Within PBEsol, NiCuAl (I4mm) is found to have a volume per atom of 11.7 A^3/atom.
CdZnCl4 (P2/m) was studied in rVV10, where its ΔEf equals -1.27 eV atom⁻¹.
A sheet of ordered BiBr1.5I1.5 (+2.4% in-plane uniaxial strain perpendicular to the shortest lattice vector) was studied in PBE (remark: doubtful), where its VBM depth below vacuum equals 6.78 eV.
Ga2InN3 (I4/mmm) was studied in PET-OMAD-S (machine-learned potential), where its ΔEf equals 0.01 eV atom⁻¹.
Within GW (G0W0 from PBE), ordered Ga0.5Al0.5N (Pmn2_1) is found to have a computed energy gap of 4.37 eV.
Within PBEsol, PbHgSSe (R3m) is found to have a ΔEf of -0.29 eV atom⁻¹.
Within PBE, NiAgCu2In2 (P-6m2) (under 1.5 GPa pressure) is found to have a density of states within about 0.2 eV of the Fermi energy of 0.323 states/eV per atom.
Ta3SiC4 (P-43m) ([001], [110] shear strain component = +0.75%) was studied in PBEsol, where its density of states within about 0.2 eV of the Fermi energy equals 0.544 states/eV per atom, its strain energy equals 0.191 meV per atom and its shear stress component equals 0.629 GPa.
mercurous bromide (I4/mmm) (+0.8% uniaxial deformation along [100]) was studied in rev-vdW-DF2 (remark: doubtful), where its harmonic mean of the directional hole effective masses equals 0.653 m_0.
Zn3S2Se (P3m1) was studied in PBE, where its ΔEf equals -0.79 eV atom⁻¹.
Within PBE+U, BaSrNiAsO6 (I-4m2) (remark: doubtful) is found to have a density of states within about 0.4 eV of the Fermi energy of 0.235 states/eV per atom.
Within LDA, HfSn2GeO8 (Cmm2) (+3% uniaxial deformation along [100]) is found to have a first-shell Ge bond distance (max.) of 1.960 Å and a mean lateral strain ε_lat of -0.499 %.
BiNb2Ge2Sb (P4mm) was studied in PBEsol, where its unit-cell parameter a equals 3.737 Å, its c equals 8.282 Å, its density ρ equals 9.501 g/cm3, its mean nearest-neighbour (NN) spacing equals 2.756 Å, its minimum distance from Ge to its nearest neighbors equals 2.643 Å and its first-shell Ge bond distance (max.) equals 2.739 Å.
Within SevenNet-l3i5+D3(BJ) (machine-learned potential), rhombohedral BaTiO3 (R3m) (+1.5% shear strain between [0001] and [11-20]) is found to have a strain energy of 0.324 meV per atom and a shear stress component of 0.527 GPa.
tetragonal lead titanate (P4mm) was studied in PBE, where its density ρ equals 7.161 g/cm3, its mean nearest-neighbour (NN) spacing equals 1.991 Å, its unit-cell parameter a equals 3.844 Å, its c equals 4.757 Å and its mean bond length between the Pb site and its 12 nearest neighbours equals 2.927 Å. Experiment gives PbTiO3 (P4mm) a density of 8.014 g/cm³ (perovskite, from unit-cell volume) and a = 3.902, c = 4.156 Å (tetragonal perovskite, single crystal, 298 K, neutron diffraction).
Within PBE, Dy6Fe6As12P5 (I-43m) is found to have a unit-cell parameter a of 10.34 Å.
ordered Hf0.5Zr0.5Sn0.5Si0.5O4 (Pmmm) was studied in PBEsol, where its conduction-band effective mass equals 0.48 m_0.
ordered Hg0.2Cd0.8S0.6Se0.4 (R3m) was studied in MACE-MPA-0 (machine-learned potential), where its C44 equals 11.35 GPa, its Poisson's ratio νH in the Hill approximation equals 0.368, its polycrystalline P-wave velocity equals 3.411 km/s, its polycrystalline transverse sound velocity equals 1.558 km/s and its Debye characteristic temperature from elastic data equals 172.1 K.
Within PBEsol, Ga5AlN6 (Cm) (+2.4% (010) biaxial strain) is found to have a volume per atom of 11.6 A^3/atom.
Within PBEsol, NaMnO2 (P2/c) (-1.6% biaxial strain in the (010) plane) is found to have a volume per atom of 10.4 A^3/atom. Measurements on unstrained NaMnO2 (C2/m) find a volume of 10.70 Å³/atom (diffraction).
Within GFN1-xTB (tight binding), GeSi13 (R3) (remark: without LO-TO splitting) is found to have a highest optical phonon frequency at Γ of 442 1/cm.
Rb3TiF7 (P4/mbm) (+0.5% (001) biaxial strain) was studied in PBE, where its strain energy equals -0.068 meV per atom and its ⟨σ∥⟩ (tension positive) equals 0.151 GPa.
β-lutetium pyrosilicate was studied in PET-OMat-S+D3(BJ) (machine-learned potential), where its volume per atom equals 12.5 A^3/atom. When it is measured, the volume is 12.51 Å³/atom (293 K, diffraction).
Within SevenNet-0 (machine-learned potential), HfTa2Nb2C5 (R3m) is found to have a polycrystalline shear modulus in the Voigt-Reuss-Hill approximation of 134.5 GPa, a Hill Young's modulus EH of 349.9 GPa, a C11 of 456.6 GPa, a C12 of 186.8 GPa, a C13 of 229.2 GPa and a C33 of 428.2 GPa.
Within LAK, ordered AlAs0.75Sb0.25 (Pmm2) is found to have a computed energy gap of 1.49 eV.
Within PET-OMat-S (machine-learned potential), ordered In0.75Al0.25As (Pmm2) is found to have a volume per atom of 27.9 A^3/atom.
Y3NbO7 (Cmcm) was studied in HSE06@PBE, where its computed minimum direct band gap equals 4.827 eV.
cesium hexabromostannate (Fm-3m) (at the lattice parameters of Cs2SnI6) was studied in LDA, where its B0 equals 2 GPa.
ordered HgS0.5Se0.5 (P3m1) was studied in PBE (remark: doubtful), where its polycrystalline shear modulus in the Voigt-Reuss-Hill approximation equals 13.38 GPa, its Hill Young's modulus EH equals 36.50 GPa, its C11 equals 63.33 GPa, its C12 equals 39.68 GPa, its C13 equals 30.30 GPa and its C33 equals 76.32 GPa.
Within PET-OMat-S (machine-learned potential), RuCoNiSi6 (I4mm) is found to have a volume per atom of 13.8 A^3/atom.
Within PBE, face-centered cubic ruthenium is found to have a volume per atom of 13.8 A^3/atom. In experiments on Ru (P63/mmc), the volume is 13.55 Å³/atom (diffraction).
Within vdW-DF2, half-Heusler NbCoSb (+2.4% (001) biaxial strain) (remark: without LO-TO splitting) is found to have a highest optical phonon frequency at Γ of 189 1/cm.